Calculated properties

Task: estimate the r²SCAN result for Hf₂Zr₂NbN₅ [Imm2, No. 44].
Answer: ΔEf -1.76 eV atom⁻¹

Task: estimate the MACE-MPA-0 (machine-learned potential) result for a neutral Al-on-As antisite (site 1 of 6) in In2Al5As6Sb [Cm] (42-atom cell, from the pure elements).
Answer: E_f 2.39 eV

Q: What does PBEsol give for Ca₆Zn₅Ga [Cmmm, No. 65]?
A: The V/N is 23.6 Å³/atom.

In experiments on PrAl2Si2 (P-3m1), a = 4.21, c = 6.842 Å (X-ray powder diffraction).
Task: estimate the PBEsol result for PrAl2Si2 [P-3m1].
Answer: lattice parameter a 4.163 Å, unit-cell edge length c 6.769 Å, density 4.103 g/cm^3, average nearest-neighbour interatomic distance 2.595 Å and minimum atomic pair distance r_min 2.498 Å

Task: estimate the AM05 result for LaCr₂Si₂C [P4/mmm, No. 123].
Answer: D(E) averaged from about 0.4 eV below to about 0.4 eV above EF 0.765 states/eV per atom

Q: What does evGW0@r2SCAN give for Mg5STe3Se [Cm]?
A: The calculated energy band gap is 3.49 eV.

Q: What does mBEEF give for Nb3Al2 [P4/mbm] (remark: doubtful: it includes the strain energy of another functional's geometry)?
A: The ΔEf is -0.29 eV atom⁻¹.

Q: What does HSE06 give for Cd₃HgMg₂O₆ [P1, No. 1]?
A: The calculated energy band gap is 1.83 eV.

Task: estimate the MACE-MPA-0 (machine-learned potential) result for KBa2BiO5 [Immm].
Answer: Hill-averaged shear modulus GH 28.76 GPa, Young's modulus (Voigt–Reuss–Hill average) 75.27 GPa, Hill-averaged Poisson ratio 0.308, polycrystalline longitudinal sound velocity 4.308 km/s, polycrystalline shear wave velocity 2.267 km/s and θD from elastic constants 278.6 K

Task: estimate the SG4 result for a (010)-oriented BaSn₂Te₃ surface [P1̄, No. 2] (14.0 Å film).
Answer: IP 5.14 eV

Task: estimate the r²SCAN result for Al2BP3 [Imm2].
Answer: ΔEf -0.49 eV atom⁻¹

Task: estimate the LDA result for neutral scandium on the germanium site (Sc_{Ge}) in Sc₅Ge₂Te₂ [Cmce, No. 64] (36-atom cell).
Answer: D(E) averaged from about 0.4 eV below to about 0.4 eV above EF 0.903 states/eV per atom

Task: estimate the PBEsol result for RbK₂H₂F [I4/mmm, No. 139].
Answer: static dielectric constant κ 7.6

Q: What does r2SCAN+rVV10 give for phosphorus at the platinum position (P_{Pt}) in PtTe [R3̄m, No. 166] (1 in 14)?
A: The lattice parameter a is 3.969 Å, the unit-cell edge length c is 20.00 Å, the average bond length at the dopant site (6 nearest neighbors) is 2.679 Å and the ΔV_atom/V_atom is -0.904 %.

Task: estimate the r²SCAN result for a neutral zirconium vacancy defect (Vac_{Zr}) in Zr₂MoB₆ [P6/mmm, No. 191] (27-atom cell).
Answer: average outward displacement of the defect's nearest neighbors -0.029 Å and maximum atomic displacement in the host lattice 0.040 Å

Task: estimate the HSE06 result for Mg₃HfTi₂N₆ [C2/m, No. 12] (remark: doubtful).
Answer: electron band mass 0.41 mₑ

Task: estimate the BLYP result for a (111) film of Mn3Rh (about 8 Å thick).
Answer: workfunction 4.38 eV

Q: What does LDA (VWN) give for a (0001)-oriented Ti₂TaMo₂ surface [R3̄m, No. 166] (13.9 Å film)?
A: The D(E) averaged from about 0.2 eV below to about 0.2 eV above EF is 1.224 states/eV per atom.

Task: estimate the r²SCAN result for a (110) film of LaNi3Zn2 (about 12 Å thick (on the ordered crystal's own axes)).
Answer: D(E) averaged from about 0.2 eV below to about 0.2 eV above EF 0.632 states/eV per atom

Q: What does r2SCAN+rVV10 give for palladium at the silicon position (Pd_{Si}) in Co₃Si [P6₃/mmc, No. 194] (1 in 6)?
A: The spin polarisation near the Fermi level is -61.83 % and the highest spin moment of any atom is 1.690 μ_B.

Task: estimate the PET-OMat-S+D3(BJ) (machine-learned potential) result for a neutral Cd vacancy in CdZn3S2Se2 [R3m] (32-atom cell, from the pure elements).
Answer: E_f 3.35 eV

Task: estimate the PBEsol result for CoCuAu₂In₂ [C2/m, No. 12].
Answer: D(E) averaged from about 0.4 eV below to about 0.4 eV above EF 0.463 states/eV per atom and energy of mixing ΔE_mix (reference states: CuAuIn and CoAuIn, both in space group Imma) -28.30 meV/atom

Measurements on SrAgBi (P63/mmc) find a volume of 29.10 Å³/atom (diffraction).
Q: What does TM give for SrAgBi [F-43m]?
A: The V/N is 29.7 Å³/atom.

Q: What does r²SCAN give for beryllium at the phosphorus position (Be_{P}) in Ag₃PSe₄ [Pmn2₁, No. 31] (1 in 4)?
A: The lattice parameter a is 7.856 Å, the length of lattice vector b is 7.330 Å, the unit-cell edge length c is 6.673 Å, the average bond length at the dopant site (4 nearest neighbors) is 2.204 Å and the ΔV_atom/V_atom is -1.478 %.